r²SCAN gives TiCo4Al [F-43m] a unit cell dimension a of 6.530 angstrom, a mass per unit volume of 7.410 g/cc and an average nearest-neighbor distance ⟨d_NN⟩ of 2.430 angstrom.

PBEsol predicts that SnGeSi2O8 [Immm] (at 12 GPa) has a unit cell dimension a of 5.696 angstrom, a cell length b of 6.055 angstrom, a unit-cell parameter c of 6.196 angstrom, a mass per unit volume of 5.835 g/cc, an average nearest-neighbor distance ⟨d_NN⟩ of 1.800 angstrom and a shortest O nearest-neighbour distance of 1.750 angstrom.

PBEsol predicts that Ti3O [P312] has a unit cell dimension a of 5.096 angstrom, a unit-cell parameter c of 14.10 angstrom, a mass per unit volume of 5.015 g/cc and an average nearest-neighbor distance ⟨d_NN⟩ of 2.090 angstrom. When Ti3O (P312) is measured, a = 5.142, c = 14.308 Å (cell quoted from ICSD entry 36055).

PBEsol gives hcp Cd a unit cell dimension a of 2.969 angstrom, a unit-cell parameter c of 5.474 angstrom, a mass per unit volume of 8.932 g/cc, an average nearest-neighbor distance ⟨d_NN⟩ of 2.969 angstrom, a shortest Cd nearest-neighbour distance of 2.969 angstrom and a maximum first-shell bond length around cadmium of 3.230 angstrom. Experiment gives it a = 2.979, c = 5.618 Å (HCP) and a density of 8.6 g/cm³ (hexagonal).